First-principles data

compound, space group, case, functional, remark, result, measured
tetragonal NbN (niobium mononitride), "I4₁md, tetragonal", "(110) surface, 4.1-Å-thick slab", GGA-PBE, doubtful: it includes the strain energy of another functional's geometry, surface energy 2.65 J/m2, -
orthorhombic SrPbTi₂O₆, "Pmm2, orthorhombic", "N substituting for O (site 4 of 4), N doping level: 16.7%", rSCAN, -, calculated gap between filled and empty levels 0.788 eV, -
SnSSe, P21/m, "sheet, 1 layer", r2SCAN+D3(BJ), -, mean distance to the nearest neighbour 2.614 Å; height between the outermost atoms 3.202 Å; lattice constant a 3.742 Å; lattice constant b 6.465 Å, -
monoclinic Ge₄S₂SeTe, "Pm, monoclinic", "neutral vacancy on the Se sublattice, 32-atom supercell, referenced to the pure elements", MACE-MPA-0 (machine-learned potential), doubtful: it includes the strain energy of another functional's geometry, defect formation energy 1.99 eV, -
tetragonal LaCuSbO, "P4/nmm, tetragonal", -, GGA-PBE, -, volume 20.9 Å³/atom, -
monoclinic ordered Cd₀.₅Zn₀.₅S, "Pm, monoclinic", "neutral Zn antisite on the S site (site 5 of 6), 24 atoms/cell", GGA-PBE, -, mean outward shift of the defect site's first shell of neighbours 0.113 Å; largest shift of a host atom 0.132 Å, -
rock-salt HfC, Fm-3m, "(001) surface, 4.6 Å film", vdW-DF2, doubtful: it includes the strain energy of another functional's geometry, surface energy 1.62 J/m2, "HfC (phase not stated): mean surface energy = 1.825 J/m² (1773 K, multiphase equilibrium)"
tetragonal Ga₃AsSb₂ (100) surface, "I-4m2, tetragonal", 8.4-Å-thick slab, PBE+D4, doubtful: it includes the strain energy of another functional's geometry, surface energy 0.72 J/m2, -
trigonal HfSSe, "P3m1, trigonal", "freestanding sheet, 4 layers thick", PBE0@PBE, doubtful, ionization energy 6.47 eV, -
tetrataenite (FeNi), -, -, PET-OMat-S (machine-learned potential), -, volume 11.2 Å³/atom, volume = 11.49 Å³/atom (diffraction)
cubic RbAu (rubidium auride), "Pm-3m, cubic", "(110) surface, 11.9-Å-thick slab", TPSS, -, electron affinity 2.50 eV, -
monoclinic Sn₂GeSiO₈, "C2, monoclinic", -, GGA-PBEsol, -, energy of formation -1.79 eV/atom, -
MoTe2, -, sheet, LDA, -, electron affinity 3.90 eV, -
TiVSi4, Amm2, "(010) surface, 3.5 Å film", BLYP, -, work function 3.98 eV, -
tetragonal TiNiSi (001) surface, "P4/nmm, tetragonal", 18.6-Å-thick slab, GGA-PBEsol, doubtful: it includes the strain energy of another functional's geometry, surface energy 1.97 J/m2, -
D023 zirconium trialuminide (100) surface, "I4/mmm, tetragonal", 8.0-Å-thick slab, GGA-PBEsol, -, mean distance to the nearest neighbour 2.813 Å; distance between the film's outermost nuclei 6.268 Å; shortest distance between two atoms 2.775 Å, -